Formula  Symmetry  Method  Formation enthalpy [eV atom⁻¹]  experiment
orthorhombic TiNa4O4  Cmcm  r2SCAN+rVV10  -2.29  -
orthorhombic ZrBa2Te4  Pbam  r2SCAN+rVV10  -1.59  -
tetragonal AlInNa2Te4  I-4  r2SCAN+rVV10  -0.76  -
hexagonal BeNi4La  P-6m2  DFT-PBEsol  -0.31  -
CsHgSb  P-6m2  optB86b-vdW  -0.41  -
Sc3SnB  Pm-3m  r2SCAN+rVV10  -0.70  -
orthorhombic Ag2Ca  Imma  DFT (r2SCAN)  -0.28  formation enthalpy = -72 kJ/mol (by solution calorimetry)
triclinic BeLiBO3  P-1  DFT (r2SCAN)  -2.69  -
half-Heusler RhZrSb  -  r2SCAN+rVV10  -1.13  -
matlockite-type SrClF  P4/nmm  DFT (r2SCAN)  -3.61  -
ε-Fe2N  -  DFT (r2SCAN)  0.00  Fe2N (phase not stated): formation enthalpy = -3.762 kJ/mol, or -0.013 eV/atom (298 K)
monoclinic GaAcO3  Cm  DFT-PBEsol  -2.52  -
RbICl2  R-3m  r2SCAN+rVV10  -1.31  RbICl2 (Pnma): formation enthalpy = -491.3 kJ/mol (powder, reaction calorimetry with aqueous silver nitrate)
rhombohedral Bi2BaNa4  R-3m  r2SCAN+rVV10  -0.69  -
Ca2AlVO6  C2/m  DFT (r2SCAN)  -3.12  -
Li2NiAl  F-43m  DFT (r2SCAN)  -0.19  -